First-principles data

According to PBEsol, hcp Co has a lattice constant a of 2.456 Å and a lattice constant c of 3.969 Å. In experiments on it, a = 2.51, c = 4.09 Å (hcp, 298 K).

At the r²SCAN level, ordered Ta$_{0.5}$Nb$_{1.5}$O$_{5}$ (P1, no. 1) shows a lattice constant a of 3.828 Å, a lattice constant b of 6.738 Å and a lattice constant c of 7.904 Å.

At the r²SCAN level, vanadium-site hafnium in C15 TaV$_{2}$ (Fd-3m, no. 227) (1 out of 16) shows a lattice constant a of 7.158 Å, a mean distance from the doped site to its 6 nearest neighbours of 2.636 Å and a change in volume per atom of 2.091 %.

According to r²SCAN, indium-site lead (site 1 of 3) in Al$_{2}$In$_{5}$Sb$_{7}$ (P1, no. 1) (1 out of 10) has a lattice constant a of 6.480 Å, a lattice constant b of 7.934 Å, a lattice constant c of 10.23 Å, a mean distance from the doped site to its 4 nearest neighbours of 2.982 Å and a change in volume per atom of 1.667 %.

According to r²SCAN, CoIr$_{3}$ (P-6m2, no. 187) has a lattice constant a of 2.699 Å and a lattice constant c of 8.595 Å.

According to r²SCAN, calcium-site yttrium in ordered Ba$_{0.5}$Ca$_{0.5}$S (P6$_{3}$/mmc, no. 194) (1 out of 8) has a lattice constant a of 4.198 Å, a lattice constant c of 14.30 Å, a mean distance from the doped site to its 6 nearest neighbours of 2.814 Å and a change in volume per atom of -0.907 %.

According to r2SCAN+D3(BJ), Bi3Sb3Se2Te7 (Cm) has a lattice constant a of 22.23 Å, a lattice constant b of 4.277 Å and a lattice constant c of 10.67 Å.

At the r²SCAN level, AsGaInSb (Cm, no. 8) shows a lattice constant a of 16.11 Å, a lattice constant b of 4.302 Å, a lattice constant c of 10.32 Å and a β of the conventional cell of 105.9 °.

According to r²SCAN, F$_{3}$FeK (Pm-3m, no. 221) has a lattice constant a of 4.090 Å. As measured, it has a = 4.12 Å (perovskite).

According to r²SCAN, Si substituting for Ga (site 1 of 3) in Ga3Al4P6As (Cm) (1 in 9) has a lattice constant a of 16.79 Å, a lattice constant b of 3.898 Å, a lattice constant c of 9.492 Å, a mean distance from the doped site to its 4 nearest neighbours of 2.289 Å and a change in volume per atom of -0.692 %.

At the r²SCAN level, copper-site iridium (site 1 of 3) in C$_{3}$Cu$_{2}$S$_{3}$ (P-1, no. 2) (1 out of 8) shows a lattice constant a of 3.912 Å, a lattice constant b of 8.212 Å, a lattice constant c of 8.467 Å, a mean distance from the doped site to its 4 nearest neighbours of 2.252 Å and a change in volume per atom of 1.332 %.

According to r²SCAN, InPd$_{5}$Sb (P4/mmm, no. 123) has a lattice constant a of 4.070 Å and a lattice constant c of 7.303 Å.

According to r2SCAN+D3(BJ), 4H-S$_{2}$Sn has a lattice constant a of 3.659 Å and a lattice constant c of 11.92 Å. In the lab, it shows a = 3.65, c = 11.8 Å (berndtite-4H).

At the r²SCAN level, gold-site silver in AuGa$_{4}$Ge$_{3}$Sr$_{2}$ (P-4m2, no. 115) (1 out of 4) shows a lattice constant a of 4.621 Å, a lattice constant c of 10.18 Å, a mean distance from the doped site to its 4 nearest neighbours of 2.661 Å and a change in volume per atom of 0.077 %.

At the r²SCAN level, B$_{2}$Co$_{2}$Hf (I4/mmm, no. 139) shows a lattice constant a of 3.437 Å and a lattice constant c of 8.468 Å.

According to HSE06, silicon-site carbon in HP-clinoenstatite MgO$_{3}$Si (dopant: C, 8.33%) has a lattice constant a of 9.393 Å, a lattice constant b of 8.826 Å, a lattice constant c of 4.981 Å, a mean distance from the doped site to its 4 nearest neighbours of 1.417 Å and a change in volume per atom of -1.395 %.

According to r²SCAN, HfZrTi2Si8 (Pmm2) has a lattice constant a of 3.599 Å, a lattice constant b of 3.616 Å and a lattice constant c of 14.12 Å.

According to r²SCAN, mercury-site aluminum (site 1 of 2) in ordered Hg$_{0.4}$Zn$_{0.6}$Te (Cm, no. 8) (1 out of 6) has a lattice constant a of 14.76 Å, a lattice constant b of 4.420 Å, a lattice constant c of 10.96 Å, a mean distance from the doped site to its 4 nearest neighbours of 2.663 Å and a change in volume per atom of -0.021 %.

At the r²SCAN level, selenium-site bismuth (site 1 of 2) in Ge$_{4}$Se$_{2}$SnTe$_{3}$ (R3m, no. 160) (1 out of 8) shows a lattice constant a of 4.131 Å, a lattice constant c of 55.38 Å, a mean distance from the doped site to its 6 nearest neighbours of 2.981 Å and a change in volume per atom of 0.408 %.

According to HSE06, oxygen-site selenium (site 4 of 4) in Ba$_{3}$O$_{7}$Sr$_{4}$ (Immm, no. 71) (1 out of 14) has a lattice constant a of 3.807 Å, a lattice constant b of 5.416 Å, a lattice constant c of 27.15 Å, a mean distance from the doped site to its 6 nearest neighbours of 2.987 Å and a change in volume per atom of 5.832 %.

At the r²SCAN level, ordered Si$_{0.5}$Ge$_{0.25}$Sn$_{0.25}$ (R3m, no. 160) shows a lattice constant a of 4.090 Å and a lattice constant c of 40.19 Å.

According to HSE06, CdMgTe$_{4}$Zn$_{2}$ (Cm, no. 8) has a lattice constant a of 7.731 Å, a lattice constant b of 4.467 Å, a lattice constant c of 14.90 Å, a density of 5.097 g/cm³, a mean distance to the nearest neighbour of 2.702 Å and a mean distance from Te to its 4 nearest neighbours of 2.742 Å.

At the r²SCAN level, gallium-site nickel in Al$_{5}$Ga$_{2}$P$_{7}$ (Imm2, no. 44) (1 out of 4) shows a lattice constant a of 3.874 Å, a lattice constant b of 26.98 Å, a lattice constant c of 5.413 Å, a mean distance from the doped site to its 4 nearest neighbours of 2.242 Å and a change in volume per atom of -1.324 %.

According to r²SCAN, zinc-site cadmium (site 1 of 3) in Cu$_{6}$S$_{8}$Se$_{4}$Sn$_{3}$Zn$_{3}$ (Cm, no. 8) (1 out of 6) has a lattice constant a of 7.839 Å, a lattice constant b of 7.790 Å, a lattice constant c of 17.03 Å, a mean distance from the doped site to its 4 nearest neighbours of 2.546 Å and a change in volume per atom of 1.139 %.

At the r2SCAN+D3(BJ) level, niobium-site zirconium (site 1 of 2) in triclinic NbS$_{3}$ (1 out of 8) shows a lattice constant a of 4.978 Å, a lattice constant b of 6.782 Å, a lattice constant c of 9.072 Å, a mean distance from the doped site to its 8 nearest neighbours of 2.606 Å and a change in volume per atom of -0.177 %.

According to r²SCAN, brannerite-type O$_{6}$V$_{2}$Zn has a lattice constant a of 9.261 Å, a lattice constant b of 3.495 Å, a density of 4.431 g/cm³, a mean distance to the nearest neighbour of 1.746 Å, a β of the conventional cell of 112.0 ° and a mean distance from V to its 4 nearest neighbours of 1.761 Å. When it is measured, a = 9.265, b = 3.524, c = 6.589 Å (monoclinic ambient phase, 300 K, powder XRD, on the paper's own axes). When O6V2Zn (C2) is measured, the density is 4.38 g/cm³ (single crystal, X-ray density).

According to r²SCAN, arsenic-site magnesium in enargite (AsCu$_{3}$S$_{4}$) (dopant: Mg, 12.5%) has a lattice constant a of 7.380 Å, a lattice constant b of 6.412 Å, a lattice constant c of 6.147 Å, a mean distance from the doped site to its 4 nearest neighbours of 2.395 Å and a change in volume per atom of 0.478 %.

At the r²SCAN level, platinum-site indium in cooperite (PtS) (1 out of 16) shows a lattice constant a of 3.514 Å, a lattice constant c of 6.165 Å, a mean distance from the doped site to its 4 nearest neighbours of 2.578 Å and a change in volume per atom of 1.924 %.

According to r²SCAN, nickel-site iron in CoHfInNi (F-43m, no. 216) (1 out of 8) has a lattice constant a of 6.255 Å, a mean distance from the doped site to its 8 nearest neighbours of 2.687 Å and a change in volume per atom of -0.143 %.

At the r²SCAN level, hafnium-site tantalum in HfMgPdZr (P4mm, no. 99) (1 out of 8) shows a lattice constant a of 3.259 Å, a lattice constant c of 7.467 Å, a mean distance from the doped site to its 13 nearest neighbours of 3.035 Å and a change in volume per atom of -0.431 %.

According to r²SCAN, B$_{4}$CoFe$_{6}$Mn (Cmm2, no. 35) has a lattice constant a of 4.214 Å, a lattice constant b of 7.219 Å and a lattice constant c of 7.242 Å.

According to r²SCAN, tin-site indium in Ca$_{2}$Pt$_{2}$Sn (C2/m, no. 12) (1 out of 6) has a lattice constant a of 9.875 Å, a lattice constant b of 5.760 Å, a lattice constant c of 4.446 Å, a mean distance from the doped site to its 4 nearest neighbours of 2.692 Å and a change in volume per atom of -0.057 %.